Calculated properties

HSE06 gives wurtzite GaP in P63mc a computed largest energy gap near the Fermi level of 2.187 eV and a computed energy separation between the highest filled and lowest empty states of 2.187 eV. As measured, GaP (P63mc) has a band gap of 2.19 eV (nanostructure, film, 10 K, photoluminescence excitation).
HSEsol+SOC gives Ca4La3YIr4Zn4 in C2 (remark: doubtful: it includes the strain energy of another functional's geometry) a mixing energy relative to CaLaIrZn and CaYIrZn in the Amm2 structure of 1.305 meV per atom.
r²SCAN predicts that ordered Hf0.125Ti0.875S in P-6m2 has a computed bandgap of 0.00 eV.
MACE-MPA-0 (machine-learned potential) gives the point defect Cr_V in Zr2TiVN4 in R3m (1 of 4 replaced) a substitution energy E_sub of 1.19 eV.
MACE-MPA-0 (machine-learned potential) gives the (101) surface of RhNi2Al3 in P4/mmm (13.8 Å film) a surface energy of 2.15 J/m^2.
r²SCAN gives the neutral point defect V_Al (next to 4 Co and 4 Ni) in Co2NiAl3 in P4/mmm (relative to the pure elements, supercell of 24 atoms) a formation enthalpy of 2.85 eV.
r2SCAN+D3(BJ) gives the neutral point defect S_At in BiSAt in P21/m (24-site supercell) an avg. 1NN radial relaxation around the defect (+ outward, − inward) of -0.183 angstrom and a maximum atomic displacement in the host lattice of 0.214 angstrom.
PBEsol gives Sc7Co2Se2 in Imm2 (remark: without LO-TO splitting) a top zone-centre optical mode of 268 cm-1.
WC gives the (001) Hf4AuS8 surface in F-43m (thickness t = 15.6 Å) (remark: doubtful: it includes the strain energy of another functional's geometry) a surface energy of 0.48 J/m^2.
r²SCAN predicts that the neutral point defect V_Se (site 4 of 4) in Pt2SSe2Te in Pm (relative to the pure elements, supercell of 24 atoms) (remark: doubtful: it includes the strain energy of another functional's geometry) has a formation enthalpy of 1.95 eV.
WC predicts that a neutral Y interstitial in CaLa9Y2 in P4/mmm (24-atom cell) has a DOS near E_F (about ±0.4 eV) of 1.369 states/eV per atom.
PET-OMat-S (machine-learned potential) gives the (001) Ti5Co6Cu surface in Immm (thickness t = 18.1 Å) a surface energy of 2.00 J/m^2.